First-principles data

Task: estimate the AM05 result for Mo<sub>3</sub>Pd<sub>5</sub> (space group Pmm2).
Answer: D(E) averaged from about 0.2 eV below to about 0.2 eV above E<sub>F</sub> 0.818 states/eV per atom

Experiment gives unstrained Ni3Sn (P63/mmc) a band gap of 0 eV (metallic, no gap).
Task: estimate the PBEsol result for L12 Ni<sub>3</sub>Sn (-2.4% uniaxial strain parallel to [001]).
Answer: computed VBM–CBM gap 0.00 eV

In experiments on CO2 (Pa-3) at ambient pressure, the volume is 14.82 Å³/atom (150 K, diffraction).
Q: What does r²SCAN+D3(BJ) give for CO2 (space group P42/mnm) (at 2 GPa)?
A: The volume per atom is 12.2 Å3/atom.

Task: estimate the HSE03 result for HfTiZr<sub>4</sub>Si<sub>4</sub> (space group P4/m) ((001) in-plane biaxial strain of -2%).
Answer: volume per atom 17.6 Å3/atom

Q: What does CHGNet 0.3.0 (machine-learned potential) give for OsBi<sub>6</sub>O<sub>12</sub> (space group R-3) (remark: without LO-TO splitting)?
A: The highest Γ-point phonon frequency is 638 cm^-1.

Task: estimate the MS0 result for Hf2TaSe4Te2 (space group C2/m).
Answer: D(E) averaged from about 0.2 eV below to about 0.2 eV above E<sub>F</sub> 0.364 states/eV per atom

Q: What does HSE06 give for MnCN<sub>2</sub> (space group P6<sub>3</sub>/mmc) (remark: not the ground state)?
A: The m<sub>h</sub>* (harmonic average over directions) is 0.861 m0, the G<sub>H</sub> is 31.17 GPa, the Young's modulus (Voigt–Reuss–Hill average) is 84.87 GPa, the elastic constant C<sub>11</sub> is 133.6 GPa, the elastic constant C<sub>12</sub> is 55.32 GPa and the elastic constant C<sub>13</sub> is 73.85 GPa.

As measured, Fe (γ (fcc), Fm-3m) has an ordered moment of 0.7 μB (for Fe, approximate, metastable γ-Fe at low temperature).
Q: What does PBEsol+SOC give for Fe (space group Fm-3m) (up-up-down-down magnetic structure)?
A: The D(E) averaged from about 0.4 eV below to about 0.4 eV above E<sub>F</sub> is 1.355 states/eV per atom, the largest local spin magnetic moment μ<sub>spin</sub> is 1.236 Bohr magnetons, the maximum absolute local orbital moment is 0.035 Bohr magnetons and the total energy with respect to the ferromagnetically initialised state is -25.13 meV per Fe atom.

Q: What does r²SCAN+D3(BJ)-ATM give for C<sub>6</sub>H<sub>9</sub>N<sub>3</sub>S<sub>2</sub> (space group P2<sub>1</sub>) ((001) in-plane biaxial strain of +2.4%, no out-of-plane cell relaxation)?
A: The effective mass of electrons is 2.78 m0.

Task: estimate the r2SCAN result for HfZrMo<sub>4</sub>O<sub>16</sub> (space group C2).
Answer: volume per atom 12.9 Å3/atom

In the lab, PbSe0.5Te0.5 (alloy, Fm-3m) shows a band gap of 0.3 eV (300 K, optical gap).
Q: What does evGW0@PBEsol give for Pb<sub>2</sub>SeTe (space group Pmn2<sub>1</sub>)?
A: The computed minimum vertical band gap is 0.867 eV.

Q: What does SOGGA give for Ni<sub>3</sub>AuS (space group Pm-3m)?
A: The G<sub>H</sub> is 38.94 GPa, the Young's modulus (Voigt–Reuss–Hill average) is 108.5 GPa, the elastic constant C<sub>11</sub> is 374.8 GPa, the elastic constant C<sub>12</sub> is 64.89 GPa, the elastic constant C<sub>44</sub> is 7.17 GPa and the Poisson's ratio (Voigt–Reuss–Hill average) is 0.393.

Task: estimate the r2SCAN result for YTa<sub>7</sub>O<sub>19</sub> (space group P-6c2) ((0001) in-plane biaxial strain of +0.5%) (remark: without LO-TO splitting).
Answer: highest Γ-point phonon frequency 991 cm^-1

Task: estimate the PBEsol result for Ba7Y3C2 (space group Cmmm).
Answer: volumetric mass density 4.529 g/cm3, average distance from each atom to its closest neighbor 2.950 Å, lattice parameter along the a axis 5.944 Å, b lattice parameter 25.50 Å, c 6.057 Å and average nearest-neighbor distance at the 6-coordinate C site 2.848 Å

Q: What does PET-OMAD-S (machine-learned potential) give for K<sub>2</sub>YBiS<sub>4</sub> (space group P2/m)?
A: The lowest Γ-point phonon frequency excluding acoustic modes (imaginary reported as negative) is 60.61 cm^-1.

Q: What does PET-OMat-S (machine-learned potential) give for V3Cr3RhGa (space group R3)?
A: The elastic constant C<sub>44</sub> is 110.3 GPa, the Poisson's ratio (Voigt–Reuss–Hill average) is 0.280, the longitudinal sound velocity v<sub>l</sub> (polycrystalline) is 6.501 km/s, the v<sub>t</sub> (polycrystal) is 3.595 km/s and the θ<sub>D</sub>^el is 508.3 K.

Task: estimate the PET-OMat-S (machine-learned potential) result for V<sub>5</sub>Al (space group C2/m) (in the unit cell of Cr<sub>5</sub>Al).
Answer: G<sub>H</sub> 53.09 GPa, Young's modulus (Voigt–Reuss–Hill average) 149.5 GPa, Poisson's ratio (Voigt–Reuss–Hill average) 0.408, longitudinal sound velocity v<sub>l</sub> (polycrystalline) 7.258 km/s, v<sub>t</sub> (polycrystal) 2.861 km/s and θ<sub>D</sub>^el 421.4 K

Q: What does PBEsol give for Ba2CoCuN2 (space group Pmmm)?
A: The D(E) averaged from about 0.4 eV below to about 0.4 eV above E<sub>F</sub> is 0.578 states/eV per atom and the largest local spin magnetic moment μ<sub>spin</sub> is 0.772 Bohr magnetons.

Experiment gives NbReS4 (alloy, P-6m2) an optical gap of 1.03 eV (1 layer, FTIR absorption onset).
Task: estimate the rev-vdW-DF2 result for NbReS<sub>4</sub> (space group R3m).
Answer: computed VBM–CBM gap 0.00 eV

Q: What does LDA give for C<sub>2</sub>H<sub>6</sub>Cd (space group P2<sub>1</sub>/c) (in the unit cell of C<sub>2</sub>H<sub>6</sub>Zn)?
A: The computed minimum vertical band gap is 3.568 eV.

Task: estimate the HSE06 result for LaCdPb (space group P63mc) (remark: doubtful).
Answer: bulk modulus B<sub>0</sub> 51 GPa

Q: What does OFR2 give for GaGeP (space group P3m1)?
A: The computed minimum vertical band gap is 0.958 eV.

Task: estimate the SevenNet-0 (machine-learned potential) result for Co<sub>2</sub>Ir<sub>2</sub>NiAg (space group Amm2).
Answer: bulk modulus B<sub>0</sub> 197 GPa

Q: What does r²SCAN+rVV10 give for LiLa<sub>2</sub>FeO<sub>6</sub> (space group R-3) (remark: not the ground state)?
A: The effective mass of electrons is 1.44 m0.